Calculated properties

Eu2SeTe [R-3m], -1.6% biaxial strain in the (0001) plane by SevenNet-l3i5 (machine-learned potential) → elastic strain energy 2.785 meV per atom, average in-plane stress (σxx + σyy)/2 (tensile > 0) -0.878 GPa
Co2PdPt [P21/m] by DFT-PBEsol → cell volume per atom 12.9 Å³ per atom
cubic AlPt3, +1.6% biaxial strain in the (001) plane by AM05 → density of electronic states g(E) within roughly 0.2 eV on either side of the Fermi level 0.703 states/eV per atom, Fermi velocity averaged over the Fermi surface 3.750 10⁵ m/s
Co2Mn [I4/mcm] by DFT-PBE (remark: doubtful: it includes the strain energy of another functional's geometry) → formation energy 0.30 eV atom⁻¹
ordered Sn0.25Si0.25Ge0.5 [P-4m2] by DFT-PBEsol → cell volume per atom 24.7 Å³ per atom
Na3OCl [Pm-3m], +2% biaxial strain in the (111) plane by PET-OMAD-S (machine-learned potential) → cell volume per atom 18.5 Å³ per atom [lab value: unstrained Na3OCl (Pm-3m): volume 18.18 Å³/atom (diffraction)]
zinc-blende BP [F-43m], -0.5% uniaxial strain along [111] by GW (G0W0 from PBE) → calculated Eg 1.88 eV [lab value: unstrained BP (F-43m): band gap 2.0 eV (300 K)]
beta-MnO2 by DFT-PBEsol → density of electronic states g(E) within roughly 0.2 eV on either side of the Fermi level 0.230 states/eV per atom, largest atomic spin magnetic moment 2.425 μ_B [lab value: ordered moment 2.34 μB (for Mn)]